First-principles data

When ordered Cs0.5K0.5NbSe3 (Cm, monoclinic) is calculated with r2SCAN+rVV10, the mass density is 4.79 g/cc, the energy above the convex hull of competing phases is 20 meV/atom and the cohesive energy per atom is 4.27 eV per atom. When LiLuTe2 (P-421m, tetragonal) is calculated with r2SCAN+rVV10, the volume per atom is 28.4 Å³ per atom. When AuRbSe3 (C2/c, monoclinic) is calculated with r2SCAN+rVV10, the formation enthalpy is -0.52 eV per atom. When F3RbV (Fd-3m, cubic) is calculated with r2SCAN+U, the transport spin polarization for the optimal current direction is 0.0 %, the largest altermagnetic band splitting is 0.00 eV, the average altermagnetic (AM) splitting of opposite-spin bands is 0.000 eV and the stabilization energy of the best altermagnetic state over the best non-altermagnetic state is -2.4 meV per magnetic atom. When CdMnO2 (I-42d) is calculated with r2SCAN+U, the volume per atom is 14.7 Å³ per atom. We ran r²SCAN on AlK3P2 (Ibam, orthorhombic) and found that its mass density is 1.98 g/cc, its energy above the convex hull of competing phases is -13 meV/atom and its cohesive energy per atom is 2.80 eV per atom. We ran r2SCAN+rVV10 on RbS (Immm) and found that its modulus of rigidity is 5 GPa and its Young modulus is 14 GPa. When CdNa2O2 (C2/c, monoclinic) is calculated with HSE06, the magnetic moment is 0.00 μ_B/atom. We ran r²SCAN on CsCuNi2S4 (Cmmm) and found that its mass density is 3.82 g/cc, its energy above the convex hull of competing phases is 16 meV/atom and its cohesive energy per atom is 3.86 eV per atom. When LiRhTl2 (Fm-3m, cubic) is calculated with PBEsol, the mass density is 11.97 g/cc and the density of states at the Fermi level is 0.37 per eV per atom. When FeS2Tl (Ima2, orthorhombic) is calculated with a study of an altermagnet's splitting in HSE06 (with r2SCAN's k-mesh correction), the mean altermagnetic spin-splitting energy calculated with the HSE06 hybrid functional is 0.081 eV. Experimentally, ClFeO (Pmmn) has a formation enthalpy of -408.4 kJ/mol (rhombic, 298 K). When ClFeO (Pmmn, orthorhombic) is calculated with r2SCAN+U+rVV10, the formation enthalpy is -1.42 eV per atom. When NbSeTa (P4/nmm, tetragonal) is calculated with r2SCAN+rVV10, the mass density is 10.38 g/cc, the energy above the convex hull of competing phases is -11 meV/atom, the cohesive energy per atom is 6.56 eV per atom and the density of states at the Fermi level is 0.57 per eV per atom. As measured, AsBeNa (P63/mmc) has a volume of 18.85 Å³/atom (diffraction). We ran HSE06 on AsBeNa (P63/mmc, hexagonal) and found that its volume per atom is 18.7 Å³ per atom. We ran RPBE against the same structure on BaO3Ti (Cmc21, orthorhombic) (compare: structure) and found that its E − E_ref (RPBE, ref: lower-energy structure in the trial report) is -2 meV/atom. We ran r2SCAN+U on CoO6SrTe2 (P21/c, monoclinic) and found that its calculated E_g is 2.93 eV. We ran HSE06 on Cd2OS (I-42d, tetragonal) and found that its formation enthalpy is -0.86 eV per atom. We ran r²SCAN on AsGe3La5 (P63/mcm, hexagonal) and found that its density of states at the Fermi level is 0.052 per eV per atom. When Mn(PF6)I (Imma) is calculated with HSE06, the formation enthalpy is -2.45 eV per atom. We ran r2SCAN+rVV10 on Mo2PbS6Sn (P1, triclinic) and found that its mass density is 5.53 g/cc, its energy above the convex hull of competing phases is 31 meV/atom and its cohesive energy per atom is 4.51 eV per atom. We ran HSE06 on Cs2LiGaF6 (P-3m1) and found that its calculated E_g is 8.62 eV. We ran PBE on trigonal H6K2Si and found that its mass density is 1.61 g/cc, its energy above the convex hull of competing phases is 18 meV/atom and its cohesive energy per atom is 2.37 eV per atom. When CuEu2S3 (Cmcm, orthorhombic) is calculated with PBE, the formation enthalpy is -1.60 eV per atom. We ran r²SCAN on Au2O8Sr5 (I4/mmm, tetragonal) (remark: the crystal is unstable) and found that its ΔE for O2 release is 0.89 eV per molecule. We ran r²SCAN on Ga2In2LiMn6Sn2 (Amm2, orthorhombic) and found that its mass density is 6.81 g/cc, its cohesive energy per atom is 3.05 eV per atom and its density of states at the Fermi level is 0.358 per eV per atom. When Fe4LuP2 (P42/mnm, tetragonal) is calculated with r²SCAN, the mass density is 8.10 g/cc, the cohesive energy per atom is 4.88 eV per atom and the density of states at the Fermi level is 0.542 per eV per atom. We ran r²SCAN on BBa2O6Ru (P4bm, tetragonal) and found that its formation enthalpy is -2.38 eV per atom. We ran r2SCAN+rVV10 on Br3Fe (R-3, rhombohedral) and found that its frozen-geometry energy gain of ferromagnetic over antiparallel order is -16.1 meV per magnetic atom, its change in E_AFM − E_FM per 1% volume expansion is 0.81 meV per magnetic atom, its ferromagnetic moment size normalised to that in the antiparallel configuration is 1.00, its volume expansion with ferromagnetically aligned spins relative to antiferromagnetically aligned spins is 0.66 %, its percentage loss of antiferromagnetic stabilisation energy (vs FM) under 1% tensile volumetric strain is 5.0 % and its energy difference E_FM − E_AFM at the same geometry is 16 meV per magnetic atom. When FeMnO3 (Cm, monoclinic) is calculated with r²SCAN, the formation enthalpy is -1.79 eV per atom. Experiment gives BaF2 (Fm-3m) a band gap of 10.59 eV. When BaF2 (Cmc21, orthorhombic) is calculated with HSE06, the calculated E_g is 8.50 eV. When BiNaZn (P4/nmm, tetragonal) is calculated with r2SCAN+rVV10, the magnetic moment is 0.00 μ_B/atom. Measurements on KF (cubic, Fm-3m) find a density of 2.48 g/cm³ (298 K). When KF (Pm-3m) is calculated with r²SCAN, the mass density is 2.98 g/cc and the energy above the convex hull of competing phases is 57 meV/atom.